Computed values

Crystal & Space group & System & Theory & Bulk modulus K [GPa] & expt. \\
\hline
ordered Zr$_{0.5}$Ti$_{0.5}$N & #123 & - & DFT-PBEsol & 277 & - \\
Al3P2As & P3m1 & - & PET-OMat-S (machine-learned potential) & 77 & - \\
Sb & #221 & under 1 GPa & PBE+D3(BJ) & 69 & Sb (trigonal, R-3m) at ambient pressure: bulk modulus 40.4 GPa (single crystal, 295 K, Reuss value from single-crystal elastic constants) \\
ZrWSi$_4$ & #22 & - & PET-MAD-S 1.6 (machine-learned potential) & 158 & - \\
L10 AuNi & - & - & DFT-PBE & 160 & - \\
Pb$_2$HfTiO$_6$ & #99 & - & SevenNet-0 (machine-learned potential) & 100 & - \\
TaVN2 & Imm2 & - & PET-OMAD-S (machine-learned potential) & 311 & - \\
bct Sn & I4/mmm & - & DFT-r2SCAN & 44 & bulk modulus 56.65 GPa (body-centered tetragonal, high-pressure phase, extrapolated to zero pressure, diamond anvil XRD) \\
KSnF$_3$ & #221 & - & SevenNet-l3i5 (machine-learned potential) & 42 & - \\
Hf$_3$Zr$_4$Pb & #25 & - & MACE-MPA-0 (machine-learned potential) & 101 & - \\
Sr2ZrNbO6 & P4/mmm & - & DFT-PBE & 162 & - \\
Nb & Im-3m & - & optB88-vdW & 171 & bulk modulus 168 GPa (bcc, 293 K, adiabatic) \\
Cd$_2$HgZnSe$_4$ & #8 & - & PET-OMat-S (machine-learned potential) & 46 & - \\
ordered Hf$_{0.6}$Zr$_{0.4}$N & #12 & - & PET-MAD-S 1.6 (machine-learned potential) & 219 & - \\
SnZrO$_3$ & #221 & - & DFT (LDA) & 181 & - \\
BiRuAl$_2$O$_6$ & #146 & - & SevenNet-0 (machine-learned potential) & 143 & - \\
Ti$_3$InN$_4$ & #221 & - & PBE+rVV10L & 245 & - \\
2H-AlN & - & - & PBE+D3 & 200 & bulk modulus 194 GPa (4-coordinated) \\
RhAuSn$_2$ & #164 & - & PET-OMat-S (machine-learned potential) & 90 & - \\
MnFe$_2$Co$_2$Ni$_7$ & #47 & - & PET-OMat-S (machine-learned potential) & 175 & - \\
InAl2BSb4 & P3m1 & - & PET-OMAD-S (machine-learned potential) & 54 & - \\
Cd$_2$HgZnS$_4$ & #156 & - & SevenNet-0 (machine-learned potential) & 54 & - \\
CdZnIn$_4$O$_8$ & #216 & - & DFT-PBE & 129 & - \\
MgCdSn$_2$As$_4$ & #82 & - & PET-OMat-S+D3(BJ) (machine-learned potential) & 51 & - \\
W4Ag & I4/mmm & - & EAM (force field) & 258 & - \\
Cs$_5$RbBr$_6$ & #10 & - & PET-MAD-S 1.6 (machine-learned potential) & 14 & - \\
CoAl$_2$ & #139 & - & DFT-PBE & 142 & - \\
Ga$_2$AlAsSb$_2$ & #156 & - & DFT-r2SCAN & 60 & - \\
wurtzite GaN & #186 & - & DFT-r2SCAN & 197 & bulk modulus 195 GPa (wurtzite) \\
Mn & #225 & - & DFT-PBEsol & 312 & Mn (I-43m): bulk modulus 131 GPa (powder, X-ray diffraction in a diamond anvil cell to 42 GPa) \\
MoNi & #123 & - & DFT-PBEsol & 261 & - \\
B3 ZnO & - & - & PET-MAD-S 1.6+D3(BJ) (machine-learned potential) & 150 & ZnO (wurtzite (B4), P63mc): bulk modulus 136 GPa (powder, 300 K, high-pressure XRD) \\